HSE predicts that a 2D slab of platinum(IV) sulfide (keeping the PtSe2 lattice) has a calculated smallest direct gap of 2.258 eV.
GW (G0W0 from PBE) gives cubic strontium titanium oxide (under biaxial strain of -0.75% in the (001) plane) a calculated smallest direct gap of 3.687 eV. In experiments on unstrained SrTiO3 (Pm-3m), the smallest direct gap is 3.85 eV (spectroscopic ellipsometry at room temperature).